{"compound": "orthorhombic zirconium digermanide", "space_group": "#70", "observed": "ZrGe2 (Cmcm): volume = 17.78 Å³/atom (diffraction)", "method": "DFT (r2SCAN)", "volume per atom [A^3/atom]": 18.1}
{"compound": "monoclinic ScBi₂AsSe₄Te₂", "space_group": "#8", "method": "PET-OMAD-S+D3(BJ) (machine-learned potential)", "volume per atom [A^3/atom]": 25.5}
{"compound": "SbB3As4", "space_group": "P-4m2", "method": "PET-MAD-S 1.6 (machine-learned potential)", "volume per atom [A^3/atom]": 17.2}
{"compound": "Ti2TaBi", "space_group": "P4/mmm", "method": "TPSS", "volume per atom [A^3/atom]": 18.7}
{"compound": "orthorhombic MgZnTe₂", "space_group": "#26", "system": "biaxial ε_∥ = -2.4%, (100) plane", "method": "DFT (PBEsol)", "volume per atom [A^3/atom]": 29.9}
{"compound": "tetragonal Zn₄SSe₂Te", "space_group": "#123", "method": "BEEF-vdW", "volume per atom [A^3/atom]": 20.7}
{"compound": "monoclinic potassium hydrosulfide", "space_group": "#11", "method": "DFT (PBEsol)", "volume per atom [A^3/atom]": 22.4}
{"compound": "orthorhombic La₂B₃C", "space_group": "#44", "method": "DFT (r2SCAN)", "volume per atom [A^3/atom]": 12.9}
{"compound": "cubic Be₄TeO₇", "space_group": "#216", "observed": "volume = 9.06 Å³/atom (diffraction)", "method": "DFT-LDA", "volume per atom [A^3/atom]": 8.9}
{"compound": "monoclinic Sr₂H₄SeS₃", "space_group": "#8", "method": "r²SCAN+D3(BJ)", "volume per atom [A^3/atom]": 22.3}
{"compound": "rhombohedral MgHg₃S₂Se₂", "space_group": "#166", "method": "PET-OMAD-S (machine-learned potential)", "volume per atom [A^3/atom]": 20.8}
{"compound": "monoclinic TlZrS₂Cl", "space_group": "#11", "method": "HISS", "volume per atom [A^3/atom]": 27.0}
{"compound": "tetragonal Ti₃In", "space_group": "#123", "method": "hybrid DFT (HSE06)", "volume per atom [A^3/atom]": 18.0}
{"compound": "trigonal RbKNaRhH₆", "space_group": "#156", "method": "BLYP", "volume per atom [A^3/atom]": 18.6}
{"compound": "monoclinic Hf₂AlGe₂", "space_group": "#12", "method": "DFT (PBEsol)", "volume per atom [A^3/atom]": 17.4}
{"compound": "La4Au3Zn", "space_group": "P4/mmm", "system": "at 8 GPa", "method": "PET-OMat-S (machine-learned potential)", "volume per atom [A^3/atom]": 24.2}